Computed values

HSE06 gives Li₃AgGa₂Al₃ in P-62m a computed VBM–CBM gap of 0.00 eV.
LDA predicts that a neutral Ba vacancy (V_Ba) in BaPtZn₄ in Pmma (24-atom cell) has a density of electronic states g(E) within roughly 0.4 eV on either side of the Fermi level of 0.453 states/eV per atom.
r2SCAN gives Pt₂GeBi (010) in Pbcm (3.6 Å film) a vacuum work function of 4.71 eV.
HSE12s predicts that the (100) surface of AgSbSe3 in C2/m (20.4 Å film) has a computed VBM–CBM gap of 0.00 eV.
LDA gives Pb substituting for Al (11-fold site) in Fe5Al8 in I-43m (1 in 16) a density of electronic states g(E) within roughly 0.4 eV on either side of the Fermi level of 0.659 states/eV per atom, a spin polarization around the Fermi energy of -51.31 %, a net spin magnetization integrated over the cell of 14.12 Bohr magnetons and a maximum atom-resolved spin moment of 1.885 Bohr magnetons.
LDA predicts that δ′-Ti₂N (101) in I4₁/amd (3.7 Å film) has a vacuum work function of 2.81 eV.
PBEsol predicts that ordered ZnGa₁.₅In₁.₅ in C2/m has a density of electronic states g(E) within roughly 0.4 eV on either side of the Fermi level of 0.387 states/eV per atom.
r2SCAN gives an Y substitutional on Gd (Y_Gd) in Ca₂GdO₃ in C2/m (1 in 4) a density of electronic states g(E) within roughly 0.4 eV on either side of the Fermi level of 0.185 states/eV per atom, a spin polarization around the Fermi energy of -5.30 %, a net spin magnetization integrated over the cell of 7.229 Bohr magnetons and a maximum atom-resolved spin moment of 7.042 Bohr magnetons.
r2SCAN predicts that YTaIr₂Sb₂ (100) in Pmn2₁ (11.2 Å film) has an ionization potential of 4.04 eV.
DD-r²SCANH predicts that an Au substitutional on Ag (Au_Ag) in monoclinic Ag₂CO₃ (1 in 12) has a computed largest Eg near the Fermi energy of 2.728 eV and a computed energy of the lowest unoccupied state relative to the highest occupied state of 2.728 eV. Measurements on undoped Ag2CO3 (monoclinic, P21/m) find a band gap of 2.5 eV.
WC predicts that Pt₇Ag₂ (0001) in P-31m (6.9 Å film) (remark: doubtful) has a density of electronic states g(E) within roughly 0.2 eV on either side of the Fermi level of 1.420 states/eV per atom.
r2SCAN gives Co₄Ni₃Cu₃ in P3m1 a density of electronic states g(E) within roughly 0.4 eV on either side of the Fermi level of 0.808 states/eV per atom, a spin polarization around the Fermi energy of -64.32 % and a maximum atom-resolved spin moment of 1.880 Bohr magnetons.
HSE06 gives TiIr2In in I4/mmm a density of electronic states g(E) within roughly 0.4 eV on either side of the Fermi level of 0.225 states/eV per atom, a modulus of rigidity (Hill average) of 112.0 GPa, a Young's modulus E in the Hill approximation of 290.4 GPa, an elastic tensor component C11 of 343.4 GPa, an elastic tensor component C12 of 172.9 GPa and an elastic tensor component C13 of 184.3 GPa.
PBEsol gives Ga₃N₂P in P3m1 a density of electronic states g(E) within roughly 0.2 eV on either side of the Fermi level of 0.068 states/eV per atom.
rSCAN predicts that a neutral Se-on-Na antisite (Se_Na) (site 1 of 4) in Na₄MgSi₂Se₆ in C2 (26-atom cell) has a computed largest Eg near the Fermi energy of 0.866 eV and a computed energy of the lowest unoccupied state relative to the highest occupied state of 0.261 eV. Measurements on undoped Na4MgSi2Se6 (C2) find a band gap of 2.85 eV (UV-vis-NIR diffuse reflectance).
mBEEF gives Ti2Nb3N5 in C2/m a density of electronic states g(E) within roughly 0.2 eV on either side of the Fermi level of 0.420 states/eV per atom.
PBEsol gives ordered CsCuS₀.₅Se₀.₅ (010) in Amm2 (8.0 Å film) a surface energy per unit area of 0.32 J m⁻².
HSE12s predicts that a Ga substitutional on Au (Ga_Au) (site 3 of 3) in Au₅Ag in P-6m2 (20% Ga) has a density of electronic states g(E) within roughly 0.4 eV on either side of the Fermi level of 0.232 states/eV per atom.
r2SCAN gives Fe2CoNi in R3m a mean atomic volume of 11.3 Å³/atom.
r2SCAN predicts that Mo₂RuAl₅ in P4/mmm has a density of electronic states g(E) within roughly 0.4 eV on either side of the Fermi level of 0.621 states/eV per atom.
r2SCAN gives a (100) thin film of Pd₄Au₄Bi (about 9 Å thick (on the ordered crystal's own axes)) a density of electronic states g(E) within roughly 0.2 eV on either side of the Fermi level of 0.488 states/eV per atom.
r²SCAN+SOC predicts that Ag₃SeF₂ (010) in Immm (5.2 Å film) has a computed VBM–CBM gap of 0.00 eV.
HISS gives BaI₄ in P-1 (remark: doubtful) a conduction-band effective mass of 1.71 m0.
HSEsol gives TiNbSi₄ (001) in C2/m (14.3 Å film) a density of electronic states g(E) within roughly 0.2 eV on either side of the Fermi level of 0.364 states/eV per atom.